AK13 gives InAl₄Sb₅ (Imm2) a calculated electronic band gap of 1.7 eV.
r²SCAN+D3(BJ) gives In₂TeS₄ (C2/m) a me* of 0.34 m_0.
r²SCAN+rVV10 predicts that LiScSn₂O₆ (R3) (-2.4% uniaxial strain parallel to [0001]) has an E_strained − E_unstrained of 4.001 meV per atom and a tension-positive uniaxial stress of -4.656 GPa.
GGA-PBEsol predicts that SrSbH (R3m) has a min. optical phonon freq. at Γ (imag. as negative) of 107.8 1/cm.
GGA-PBEsol gives CrB-type niobium monoboride a dimensionless electron–phonon coupling λel-ph of 0.230 and a conduction-electron mean free path at 300 K of 16.97 nm.
GGA-PBEsol predicts that Cu₃In₂GaO₆ (C2/m) (remark: doubtful) has a direction-averaged lattice contribution to the thermal conductivity at 300 K of 15.90 W m⁻¹ K⁻¹ and a direction-averaged lattice contribution to the thermal conductivity at 300 K with every element isotopically pure of 16.07 W m⁻¹ K⁻¹.
r²SCAN predicts that YInSe₂S (Cc) has a cell volume per atom of 26 Å3/atom.
r²SCAN+D3(BJ) gives Mg₂Al₂Se₅ (P3̄m1) a cell volume per atom of 23 Å3/atom.
PET-OMat-S (machine-learned potential) gives NbPd₅Zn (P4/mmm) (remark: without LO-TO splitting) an ω_max(Γ) of 232 1/cm.
MACE-MPA-0 (machine-learned potential) gives Ca₃Al₄Zn₂ (P6̄2m) a G_VRH of 28.65 GPa, an E_VRH of 71.93 GPa, an elastic stiffness constant C11 of 80.04 GPa, an elastic stiffness constant C12 of 24.55 GPa, an elastic stiffness constant C13 of 39.00 GPa and an elastic stiffness constant C33 of 77.37 GPa.
r²SCAN predicts that Y₂Ti₂SiGe (Imma) has an electronic DOS in a window of about ±0.4 eV centered on the Fermi energy of 0.937 states/eV per atom, an ω_max(Γ) of the simulation cell of 299.0 1/cm and an YTiGe–YTiSi mixing energy (P4/nmm endmembers as reference) of 0.064 meV per atom.
MS0 gives Zr3GeO8 (I-42m) (+1.5% shear strain between [001] and [110]) a calculated electronic band gap of 4.7 eV.
GGA-PBEsol predicts that PtNi₂Si₄ (R3̄m) (pressurized to 3 GPa) has a min. optical phonon freq. at Γ (imag. as negative) of 76.57 1/cm.
MACE-MPA-0 (machine-learned potential) gives TaVGa (Imma) (-0.5% biaxial strain in the (100) plane) a min. optical phonon freq. at Γ (imag. as negative) of 91.78 1/cm.
GGA-PBEsol predicts that Rb₂CdGeSe₄ (I4̄2m) has a me* of 0.48 m_0.
LAK predicts that MgLaNi₂Si₂ (P3̄m1) has an electronic DOS in a window of about ±0.2 eV centered on the Fermi energy of 0.598 states/eV per atom.
HSE predicts that RuAgGaAl (F-43m) has an electronic DOS in a window of about ±0.2 eV centered on the Fermi energy of 0.381 states/eV per atom and a ⟨vF⟩ of 7.806 10⁵ m/s.
MACE-MPA-0 (machine-learned potential) predicts that SrCo₂Al₉ (P6/mmm) has a cell volume per atom of 18 Å3/atom.
GGA-PBEsol gives FeRh₄ (I4/m) (remark: not the ground state) an electronic DOS in a window of about ±0.4 eV centered on the Fermi energy of 1.266 states/eV per atom, a spin polarisation of the electronic states near the Fermi level of 6.34 %, a G_VRH of 139.3 GPa, an E_VRH of 353.8 GPa, an elastic stiffness constant C11 of 419.4 GPa and an elastic stiffness constant C12 of 161.1 GPa.
In the lab, InGa3N4 (alloy, P63mc) shows a band gap of 2.55 eV (film, 105 nm, 295 K, optical transmission). HSE predicts that InGa₃N₄ (Amm2) ((001) biaxial strain, ε = -1%) has a calculated electronic band gap of 2.0 eV.
r²SCAN predicts that Ag₄Ge₂S₂Te₃Se (P1) (remark: without LO-TO splitting) has an ω_max(Γ) of 318 1/cm.
GGA-PBEsol predicts that CsScTe₂ (R3m) has a min. optical phonon freq. at Γ (imag. as negative) of 56.41 1/cm, a direction-averaged lattice contribution to the thermal conductivity at 300 K of 1.976 W m⁻¹ K⁻¹, a κph(300 K) perpendicular to the c axis of 2.137 W m⁻¹ K⁻¹, a c-axis lattice thermal conductivity at 300 K of 1.655 W m⁻¹ K⁻¹ and a direction-averaged lattice contribution to the thermal conductivity at 300 K with every element isotopically pure of 1.989 W m⁻¹ K⁻¹.
EAM (force field) gives Pt₄Pd (R3̄m) a G_VRH of 63.44 GPa, an E_VRH of 176.7 GPa, an elastic stiffness constant C11 of 373.5 GPa, an elastic stiffness constant C12 of 234.9 GPa, an elastic stiffness constant C13 of 221.4 GPa and an elastic stiffness constant C33 of 370.0 GPa.
MACE-MPA-0 (machine-learned potential) predicts that Hf3Fe2CoPt6 (C2/m) has a G_VRH of 110.6 GPa, an E_VRH of 287.0 GPa, an ω_max(Γ) of the simulation cell of 207.4 1/cm, a HfCoPt₂–HfFePt₂ mixing energy (P4/mmm endmembers as reference) of 1.643 meV per atom, a Poisson's ratio from the Hill-averaged bulk and shear moduli of 0.297 and a longitudinal acoustic velocity (polycrystalline average) of 4.760 km/s.
PET-OMAD-S (machine-learned potential) gives In₃AlAs₂Sb₂ (Pmm2) (+1% uniaxial strain parallel to [010]) a cell volume per atom of 30 Å3/atom.
As measured, TiO2 (Pbca) has a band gap of 3.0 eV (brookite). r²SCAN gives brookite titanium(IV) oxide a calculated electronic band gap of 2.7 eV.
HSE gives Na₂Mg₂PSb (P4mm) a calculated electronic band gap of 1.5 eV.
M06 gives Ni₂GeO₆ (C2/m) a calculated electronic band gap of 3.5 eV.
GGA-PBEsol predicts that HfMoPt4 (Pmmm) has a cell length a of 2.850 angstrom, a lattice parameter b of 3.874 angstrom, a c-axis length of 8.498 angstrom, a crystal density of 18.67 g/cm3 and a mean NN distance of 2.760 angstrom.
r²SCAN gives NaLa2TaS5O (P1) an enthalpy of formation of -2.1 eV atom⁻¹.
r²SCAN gives Mg₂Zr₃O₈ (C2/m) an enthalpy of formation of -3.3 eV atom⁻¹.
GGA-PBEsol gives Li3CuAg2At6 (P31m) an enthalpy of formation of -0.6 eV atom⁻¹.